DFT results

Compound & Space group & System & Theory & Remark & Result & lab value \\
\hline
Cs$_{2}$V$_{2}$Br$_{5}$Cl & Amm2 & - & r2SCAN+rVV10 & not the ground state & total magnetic moment per atom 0.60 Bohr magnetons per atom & - \\
D1a TiCu$_{4}$ & - & - & HSE06 & doubtful: it includes the strain energy of another functional's geometry & formation energy per atom -0.03 eV atom⁻¹ & TiCu4 (Pnma): formation enthalpy = -27.65 kJ/mol (calorimetry) \\
SnPb$_{2}$SiO$_{8}$ & Immm & - & GGA-PBEsol & - & cell volume per atom 12.0 Å³/atom & - \\
CsPbCO3F & P-6m2 & +1.5% biaxial strain in the (0001) plane & r²SCAN & - & softest optical mode frequency at q = 0 (negative if unstable) -70.73 cm⁻¹ & - \\
CaMgAl & P4/nmm & at 2 GPa & r²SCAN & without LO-TO splitting & highest Γ-point phonon frequency 281 cm⁻¹ & - \\
zinc-blende CdSe & F-43m & -1.5% uniaxial strain along [111] & MN15 & - & calculated band gap 2.44 eV & unstrained CdSe (zincblende, F-43m): band gap = 1.7 eV (300 K) \\
GaAl$_{4}$P$_{5}$ & I$\bar{4}$m2 & - & LDA & - & cell volume per atom 20.0 Å³/atom & - \\
WTi3C4 & I4/mmm & - & mBEEF & - & near-Fermi-level density of states (DOS, window half-width ≈ 0.2 eV) 0.279 states/eV per atom & - \\
Mg$_{3}$BN$_{3}$ & P4/mmm & - & PET-MAD-S 1.6 (machine-learned potential) & - & polycrystalline shear modulus in the Voigt-Reuss-Hill approximation 50.08 GPa; VRH-averaged elastic modulus E 131.7 GPa; C$_{11}$ 275.6 GPa; C$_{12}$ 26.24 GPa; C$_{13}$ 42.78 GPa; C$_{33}$ 292.9 GPa & - \\
Zn$_{6}$Se$_{2}$Te$_{3}$S & C2 & - & GGA-PBEsol & - & near-Fermi-level density of states (DOS, window half-width ≈ 0.4 eV) 0.293 states/eV per atom & - \\
MnCo3 & Pm-3m & - & r²SCAN & - & volumetric mass density 8.214 g/cm^3; mean distance to the closest neighbouring atom 2.549 Å; cell length a 3.605 Å; average of the 12 shortest interatomic distances from the Mn site 2.549 Å & - \\
I$_{4}$BrCl & C2 & - & optB86b-vdW & doubtful: it includes the strain energy of another functional's geometry & formation energy referenced to the C2 phases of I$_{2}$Br and I$_{2}$Cl 1.586 meV/atom & - \\
ScInAl2N4 & P-4m2 & - & r²SCAN & - & cell volume per atom 12.6 Å³/atom & - \\
In$_{4}$LaY & F$\bar{4}$3m & - & mBEEF & - & calculated band gap 0.00 eV & - \\
AlSc$_{2}$In & Cmcm & on the lattice of MgSc2In & HSE06 & - & calculated band gap 0.00 eV & - \\
Lu$_{2}$HfN$_{3}$ & P$\bar{3}$m1 & on the lattice of Y2HfN3 & r²SCAN & - & softest optical mode frequency at q = 0 (negative if unstable) 84.92 cm⁻¹ & - \\